Calculated properties

B4 Sc3 Zn1 [P6̄m2] was studied in r²SCAN, where its ΔHf equals -0.69 eV/atom. Within r2SCAN+rVV10, Be13 Ti1 [Fm3̄c] is found to have a ρ_calc of 2.28 g/cm³, an energy relative to the most stable decomposition products of 27 meV/atom, a cohesive energy of 4.08 eV/atom and a DOS at EF of 0.23 per eV per atom. Cr1 Fe1 O5 P1 [C2/c] was studied in r2SCAN+U, where its ρ_calc equals 4.12 g/cm³ and its energy relative to the most stable decomposition products equals 12 meV/atom. KLuF₄ (potassium lutetium tetrafluoride) [Cmcm] was studied in r²SCAN, where its cell volume per atom equals 18.4 Å3/atom. Hg3Ni2Te2Cl6 [P-3m1] was studied in r²SCAN, where its ΔHf equals -0.78 eV/atom. Ir1 Li1 S2 [P3̄m1] was studied in r2SCAN+rVV10, where its Bader charge on S equals -0.70 e. Within GGA-PBE, double perovskite YNMO is found to have a total magnetic moment per atom of 0.00 Bohr magnetons per atom. In experiments on it, the saturation moment per atom is 0.485 μB (polycrystal, magnetisation at 5 K and 5 T). Cr1 N4 Ti3 [Pm3̄m] was studied in r²SCAN, where its cell volume per atom equals 9.3 Å3/atom. cubic barium cerate was studied in r²SCAN, where its cell volume per atom equals 17.6 Å3/atom. Experimentally, BaCeO3 (Pnma) has a volume of 16.92 Å³/atom (diffraction). Ag2 S4 Si1 Sr1 [I4̄2m] was studied in r2SCAN+rVV10, where its total magnetic moment per atom equals 0.00 Bohr magnetons per atom. SrCu2SiSe4 [Ama2] was studied in HSE, where its calculated Eg^dir equals 2.60 eV and its ρ_calc equals 4.92 g/cm³. Within GGA-PBE, MnP [P213] (no spin) is found to have a calculated Eg^dir of 0.51 eV. C1 Cl2 O1 Pt1 [P4̄] was studied in r2SCAN+D4, where its ΔHf equals -0.70 eV/atom. Within r2SCAN+U, AgMn3O6 [P2/m] is found to have a ΔHf of -1.59 eV/atom. Within r²SCAN, As1 Cu1 F7 [Imma] is found to have a total magnetic moment per atom of 0.00 Bohr magnetons per atom. Within r²SCAN, Ne1 O6 Si3 [R3̄m] is found to have a ΔHf of -2.71 eV/atom. Fe3N [P6322] was studied in GGA-PBE, where its ΔHf equals -0.06 eV/atom. BeF2 [I213] was studied in r²SCAN, where its total magnetic moment per atom equals 0.00 Bohr magnetons per atom. As1 Hg1 O3 [P3̄1m] was studied in GGA-PBE, where its ΔHf equals -0.93 eV/atom. H4 O4 Pb1 [Fdd2] (compare: mixture) was studied in GGA-PBE, where its equilibrium volume V0 (GGA-PBE) equals 9.16 Å3/atom and its formation energy ΔEf at the Perdew–Burke–Ernzerhof level equals -0.892 eV/atom. Li₄NH (lithium nitride hydride) [I4₁/a] was studied in GGA-PBE, where its G equals 17.4 GPa and its elastic modulus (E) equals 46 GPa. Within GGA-PBE, Bi2 Cl1 Eu1 O4 [P4/mmm] is found to have a G of 28 GPa and an elastic modulus (E) of 73 GPa. CsCl-type LaIn was studied in r²SCAN, where its ρ_calc equals 6.80 g/cm³, its cohesive energy equals 3.81 eV/atom and its DOS at EF equals 0.42 per eV per atom. Within r²SCAN, Eu1 Ga2 [P6/mmm] is found to have a largest atom-resolved magnetic moment of 6.82 μB, a magnetisation μ0M of 0.00 T, a modulus of the electron spin polarization P(EF) of 0.0 % and an energy by which FM order is favored over the best competing order of -5 meV per magnetic atom. Within HSEsol, Au2 Ba1 S4 Sn1 [I222] is found to have a calculated Eg^dir of 1.90 eV, a calculated electronic band gap Eg with SOC included of 1.47 eV, a ρ_calc of 6.27 g/cm³ and an energy relative to the most stable decomposition products of 18 meV/atom. When Au2 Ba1 S4 Sn1 (orthorhombic, C2221) is measured, the density is 6.34 g/cm³ (calculated from lattice parameters). Cd1 Lu3 N1 [Pm3̄m] was studied in r²SCAN, where its G equals 80 GPa and its elastic modulus (E) equals 189 GPa. Ba1 Be2 Rh2 [I4/mmm] was studied in r²SCAN, where its cell volume per atom equals 17.0 Å3/atom. Within r2SCAN+U, F6 Mn2 Na1 [Cmmm] is found to have a ρ_calc of 3.54 g/cm³ and an energy relative to the most stable decomposition products of 15 meV/atom. Within r2SCAN+rVV10, CsRbSe [Pnma] is found to have a ρ_calc of 4.11 g/cm³ and a cohesive energy of 2.75 eV/atom. Within r2SCAN+rVV10, averaged at 300 K, V2O5 [C2/m] is found to have a ⟨mh*⟩ of 3.71 m0. Within r2SCAN+rVV10, C1 Gd1 I1 [C2/m] is found to have a largest atom-resolved magnetic moment of 6.93 μB, a magnetisation μ0M of 0.00 T, a modulus of the electron spin polarization P(EF) of 0.0 % and an energy by which FM order is favored over the best competing order of -14 meV per magnetic atom. N4 Ta2 W3 [P6₃/mmc] was studied in r²SCAN, where its G equals 185 GPa and its elastic modulus (E) equals 475 GPa.